| Crystal | Symmetry | Case | Method | Remark | Result | measured |
|---|---|---|---|---|---|---|
| FeB | Pnma | - | PBEsol | - | volume per atom 8 Å^3/atom | volume = 8.23 Å³/atom (300 K, diffraction) |
| tetragonal Ni$_{7}$GaAs$_{2}$ (100) | I4/mmm | 5.4 Å slab | HSE06 | - | calculated bandgap energy 0.0 eV | - |
| orthorhombic YSc$_{6}$GaN$_{8}$ | Pmm2 | neutral Sc vacancy (VSc) (site 5 of 6), supercell size: 32 atoms | HSE06 | doubtful: the moment doesn't fit the electron count, so bands are partly filled on this k-mesh | calculated largest gap near E$_{F}$ 0.545 eV; calculated highest occupied to lowest unoccupied eigenvalue gap 0.000 eV; net μ$_{spin}$ per cell 2 Bohr magnetons; maximum local spin moment 0.576 Bohr magnetons | - |
| tetragonal Y$_{2}$NiAl$_{8}$ | P4/mmm | neutral Al vacancy (VAl) (site 3 of 3), relative to the pure elements, supercell of 33 atoms | r2SCAN | - | formation enthalpy 1.6 eV | - |